DFT results

Calculations on the (010) surface of Cd$_{5}$ZnO$_{6}$ (C2/m, monoclinic) (14.7-Å-thick slab) with HISS yield a calculated electronic band gap of 1.46 eV. As measured, Cd5ZnO6 (alloy, Fm-3m) has a band gap of 1.09 eV (film, ARPES). With MACE-MPA-0 (machine-learned potential), we obtain for a neutral missing tellurium atom (site 3 of 4) in Cd$_{2}$HgSeTe$_{2}$ (P3m1, trigonal) (36-atom supercell, referenced to the pure elements) a formation energy E$_{f}$ of 1.04 eV. With GGA-PBEsol, we obtain for a neutral missing titanium atom in Hf$_{2}$TiSi$_{2}$ (P4/mbm, tetragonal) (30-atom supercell, referenced to the pure elements) a formation energy E$_{f}$ of 3.23 eV. Calculations on a neutral Mn-on-Au antisite in Mn2AuS4 (Fd-3m) (28-atom cell, from the pure elements) with r2SCAN meta-GGA (remark: doubtful) yield a formation energy E$_{f}$ of -2.05 eV. With r2SCAN meta-GGA, we obtain for Ti4CuNi7Al4 (P-43m) an electronic density of states near the Fermi level (within about 0.4 eV) of 0.683 states/eV per atom. With r2SCAN meta-GGA, we obtain for silicon incorporated on the aluminum sublattice in purple plague (gold dialuminide) (1/16 substitution) an electronic density of states near the Fermi level (within about 0.4 eV) of 0.266 states/eV per atom. With r2SCAN+D4, we obtain for the (100) surface of SrZn$_{2}$InGa (Imm2, orthorhombic) (8.7-Å-thick slab) (remark: doubtful: the cell isn't fully relaxed) a surface formation energy of 1.00 J/m². With HISS, we obtain for phosphorus incorporated on the sulfur sublattice (next to 3 Pt) in a sheet of VPt$_{3}$S$_{2}$Se$_{6}$ (1/6 substitution) a calculated maximum gap around the Fermi energy of 0.820 eV, a calculated energy gap between occupied and unoccupied states of 0.820 eV, a total spin magnetic moment of the cell of 2 μ_B and a largest local spin magnetic moment μ$_{spin}$ of 1.329 μ_B.